compound  symmetry  case  theory  remark  result  experimental value
cesium rubidium gold antimonide (CsRb2Au3Sb2)  R-3m  -  r2SCAN  doubtful  effective mass of electrons 0.34 m0  -
intermetallic Pd9InPb2  P-3m1  -  PET-OMat-S (machine-learned potential)  -  volume per atom 17 Å3/atom  -
α-niobium dioxide  I41/a  under +3.6% shear between [001] and [110]  MACE-MPA-0 (machine-learned potential)  without LO-TO splitting  highest-frequency Γ mode without LO–TO splitting 628 cm^-1  -
ScAsS4  I-4  -  r2SCAN  -  volume per atom 26 Å3/atom  -
ordered CuGa0.5Al0.5S2  Fmm2  -  HSE06  -  volume per atom 19 Å3/atom  -
barium rhodate  P63/mmc  -  LDA+SOC  -  mean density of states in a window of roughly ±0.2 eV centred on E_F 0.506 states/eV per atom  -
KInSe2  I-42d  -  MS2  -  m_h* (harmonic average over directions) 0.708 m0  -
Pb2Cd2SSe3  Cm  -  WC  -  m_h* (harmonic average over directions) 0.444 m0  -
Ag2GeSSe2  Cmc21  ε_biax = -1.2% in the (001) plane  r2SCAN  -  strain energy 1.783 meV atom⁻¹; average of the two in-plane principal stresses (tension taken as positive) -0.933 GPa  -
Zn3Hg5Se4Te4  Cm  -  HSE12  -  theoretical minimum direct energy gap 0.434 eV  -
C6H8I4Hg2N2  P-1  -  HSE12  -  theoretical electronic band gap 3.6 eV  -
La6In2GaGe  F222  -  PBEsol  -  enthalpy of formation -0.5 eV atom⁻¹  -
intermetallic La2Ru3CoPb4  P-4m2  -  PET-OMat-S (machine-learned potential)  -  single-crystal elastic constant C11 88.55 GPa; single-crystal elastic constant C12 66.01 GPa; single-crystal elastic constant C13 69.41 GPa; single-crystal elastic constant C33 124.9 GPa; single-crystal elastic constant C44 -2.32 GPa  -
Sn2SSe3  C2/m  C2/m order with 46% unlike pairs  r2SCAN+D3(BJ)  -  enthalpy of formation -0.4 eV atom⁻¹  -
lutetium oxide (Lu3O8)  P-62m  -  PBEsol  -  lowest ω_opt(Γ) (< 0 if imaginary) -390.2 cm^-1  -
BiRh2AsS2  P21  -  r2SCAN  -  m_h* (harmonic average over directions) 0.400 m0  -
barium gallium germanide (Ba3Ga2Ge2)  Immm  -  PET-MAD-S 1.6 (machine-learned potential)  -  enthalpy of formation -0.7 eV atom⁻¹  -
W5Mo4  I4/mmm  +4.5% uniaxial strain along [110], other dimensions held  EAM (force field)  -  strain energy 44.65 meV atom⁻¹; uniaxial stress σ (positive in tension) 19.28 GPa  -
strontium uranium zinc oxide (Sr2UZnO6)  Fm-3m  -  PBEsol  without LO-TO splitting  highest-frequency Γ mode without LO–TO splitting 785 cm^-1  -
Au7Ni2  P-31m  -1.5% uniaxial strain along [1-100]  PBEsol  -  volume per atom 16 Å3/atom  -
CoRh6Au  P4/mmm  -  BEEF-vdW  not the ground state  mean density of states in a window of roughly ±0.4 eV centred on E_F 1.506 states/eV per atom; largest atomic spin magnetic moment 1.832 Bohr magnetons  -
vanadium tungsten sulfide (VW2S6)  Cm  -  r2SCAN+D3(BJ)  -  theoretical electronic band gap 0.0 eV  -
TiBrI2  Ama2  uniaxial ε_[010] = +3%, ε_⊥ = 0  vdW-DF-cx  doubtful: the k-mesh, or the interpolation on it, may be too coarse  magnetization M 0.1 μ_B/atom  -
cesium barium zinc sulfide (Cs2BaZn2S4)  C2/m  at the lattice parameters of Cs2BaZn2Se4  DD-RSH-CAM  -  theoretical electronic band gap 4.0 eV  -
In12C2P3N  P1  ε_biax = +2.4% in the (001) plane  HSE03  -  theoretical electronic band gap 0.0 eV  -
intermetallic MoMnIr6  P-6m2  -  N12  not the ground state  magnetization M 0.3 μ_B/atom  -
SrPtGa  P213  -  MACE-MPA-0 (machine-learned potential)  -  G_VRH 16.10 GPa; Young's modulus (Voigt–Reuss–Hill average) 43.95 GPa; single-crystal elastic constant C11 70.63 GPa; single-crystal elastic constant C12 46.18 GPa; single-crystal elastic constant C44 19.35 GPa; isotropic Poisson ratio (VRH) 0.365  -
Al2Ag2NiRhTi2  P4mm  -  PET-OMat-S (machine-learned potential)  -  volume per atom 15 Å3/atom  -
C4H8Cl2N8Zn  P21/c  at 1.5 GPa  r2SCAN+D3(BJ)  -  longest Cl–X distance (X = first-shell neighbor) 2.535 Å; change in cell volume -8.165 %  -
tetragonal CHN  I4mm  at 2 GPa  rVV10  -  lowest ω_opt(Γ) (< 0 if imaginary) 264.0 cm^-1  -
CGe14Si  P3m1  -  PET-OMat-S (machine-learned potential)  -  bulk modulus B 62 GPa  -
orthorhombic tridymite (silica)  C2221  -  r2SCAN  -  volume per atom 15 Å3/atom  volume = 15.08 Å³/atom (diffraction)